Computed values

When barium (Im-3m, No. 229) is calculated with rev-vdW-DF2, the bulk modulus is 9 GPa. Experimentally, it has a bulk modulus of 9.6 GPa (bcc).
When marshite (copper(I) iodide) is calculated with r2SCAN+rVV10, Reuss's bound at 300 K, the bulk modulus is 45 GPa. When it is measured, the bulk modulus is 36.6 GPa (powder, high-pressure neutron diffraction).
We ran AM05 on akimotoite (magnesium metasilicate) and found that its bulk modulus is 196 GPa. As measured, it has a bulk modulus of 212 GPa (ilmenite, adiabatic).
When PbHfO3 (Pbam) is calculated with DFT-PBE, the bulk modulus is 118 GPa. Experimentally, it has a bulk modulus of 142 GPa (orthorhombic perovskite).
We ran vdW-DF2 on bixbyite In2O3 (Ia-3) and found that its bulk modulus is 127 GPa. Experimentally, it has a bulk modulus of 184 GPa (powder, synchrotron XRD in diamond anvil cell at room temperature).
When tetragonal CsPb2Br5 is calculated with BEEF-vdW, the bulk modulus is 12 GPa. As measured, CsPb2Br5 (I4/mcm) has a bulk modulus of 11.5 GPa (tetragonal layered, high-pressure diffraction).
We ran DFT-PBE on rocksalt lead telluride (Fm-3m, No. 225) and found that its bulk modulus is 39 GPa. In the lab, it shows a bulk modulus of 41.1 GPa (303 K).
We ran DFT-PBEsol on C54 titanium disilicide (Fddd, No. 70) and found that its bulk modulus is 154 GPa. In the lab, TiSi2 (Fddd) shows a bulk modulus of 148.9 GPa (single crystal, Hill average of Nakamura's measured elastic constants).